First-principles data

* Ba2Cu3P (space group Pmm2, #25): r2SCAN phonon-limited resistivity at 300 K 35.8 μΩ cm
* CY3 (space group R-3c, #167), on the lattice of Y3O: r2SCAN (remark: doubtful) phonon-limited resistivity at 300 K 247.1 μΩ cm
* Ge2Si2TaTi3 (space group Pm, #6): r2SCAN phonon-limited resistivity at 300 K 35.4 μΩ cm
* Au2PdSn (space group I-4m2, #119): PBEsol phonon-limited resistivity at 300 K 26.1 μΩ cm
* Ti3Cu (space group Pm-3n), on the lattice of Ti3Pd: PBEsol phonon-limited resistivity at 300 K 55.4 μΩ cm
* Cu2PdSr (space group R-3m, #166), on the lattice of SrAgCu2: PBEsol phonon-limited resistivity at 300 K 8.2 μΩ cm
* ZrNbWAl9 (space group Fmm2): r2SCAN (remark: doubtful) phonon-limited resistivity at 300 K 40.6 μΩ cm
* AlCu2Y (space group R-3m, #166): PBEsol phonon-limited resistivity at 300 K 14.4 μΩ cm
* Si6TaW2 (space group C222, #21): PBEsol phonon-limited resistivity at 300 K 36.2 μΩ cm
* CHfNTa (space group R3m, #160): r2SCAN (remark: doubtful) phonon-limited resistivity at 300 K 24.2 μΩ cm
* AsHfY (space group P4/nmm, #129): PBEsol phonon-limited resistivity at 300 K 35.5 μΩ cm
* AlGeNi (space group F-43m, #216): PBEsol phonon-limited resistivity at 300 K 7.1 μΩ cm
* CN2Ta6 (space group P312, #149): PBEsol phonon-limited resistivity at 300 K 21.5 μΩ cm
* AlSc4Zr (space group P4/mmm, #123): r2SCAN phonon-limited resistivity at 300 K 89.9 μΩ cm
* HfPTi (space group P-62m, #189): PBEsol phonon-limited resistivity at 300 K 92.2 μΩ cm
* fluorite-type LuH2 (space group Fm-3m): PBEsol phonon-limited resistivity at 300 K 11.5 μΩ cm; vs observed: resistivity 9.3 μΩ cm (cubic fluorite, 295 K, four-probe resistivity)